Computed values

formula & space group & theory & remark & result & lab value \\
\hline
LuPdGa & Pnma & Ziman's formula (on r²SCAN's electron-phonon coupling, with PBEsol's spin-orbit correction) & - & relative increase in electron-phonon resistivity with temperature at 300 K in r²SCAN (spin-orbit correction included, if any) 0.345 % per K & - \\
monoclinic Sc₄TiN₅ (101) & C2/m, no. 12 & r2SCAN meta-GGA & - & E_surf 1.4 J m⁻² & - \\
CaNd3O4Se2Br & Amm2 & r²SCAN+rVV10 & 4f moments left out & net magnetic moment μ 0.0 Bohr magnetons per atom & - \\
orthorhombic KSrPO₄ & Pnma, no. 62 & r²SCAN+rVV10 & - & bulk modulus B0 74 GPa & bulk modulus 60 GPa (orthorhombic, high-pressure powder XRD) \\
MgZn3S4 & P-43m & r²SCAN+rVV10 & - & net magnetic moment μ 0.0 Bohr magnetons per atom & - \\
orthorhombic Li₃Pd₄Sn₁₁ & Amm2, no. 38 & r2SCAN meta-GGA & - & net magnetic moment μ 0.0 Bohr magnetons per atom & - \\
hexagonal SrMg₂Cu₉ & P6₃/mmc, no. 194 & r²SCAN, from the optical spectrum & - & plasma frequency of the Drude term 4.74 eV & - \\
monoclinic Ca₄Au & C2/m, no. 12 & r2SCAN meta-GGA & - & ΔHf -0.4 eV/atom & - \\
hexagonal Dy₂O₃ (01-12) & - & r²SCAN+rVV10 & - & E_surf 1.5 J m⁻² & - \\
monoclinic Ba₂MnO₃ & C2/c, no. 15 & r²SCAN with the gap of HSE06, with independent particles & - & film extinction coefficient at 365 nm 0.13; refractive index n of the film at 365 nm 2.46 & - \\
orthorhombic BaCuSn₂ & Cmcm, no. 63 & DFT-LDA & - & ΔHf -0.5 eV/atom & - \\
orthorhombic ordered MgTe₀.₇₅S₀.₂₅ & Pmm2, no. 25 & r²SCAN+rVV10 with independent particles and HSE06's gap, at 589 nm & - & birefringence Δn at 589 nm for a photon energy below the direct gap 0.019; real part of the refractive index at 589 nm (provided the direct gap exceeds the photon energy) 2.34 & - \\
stannite-type Cu₂FeGeS₄ & - & HSE06 hybrid DFT & - & theoretical VBM–CBM gap 1.9 eV & - \\
MgZn2Te3 & Imm2 & r²SCAN+rVV10 & - & bulk modulus B0 47 GPa & - \\
rhombohedral Pb₃SnTe₄ & R-3m, no. 166 & HSE06 hybrid DFT & - & theoretical VBM–CBM gap 0.9 eV & - \\
monoclinic TiTe₃ & P2₁/m, no. 11 & r²SCAN+rVV10 & - & net magnetic moment μ 0.0 Bohr magnetons per atom & - \\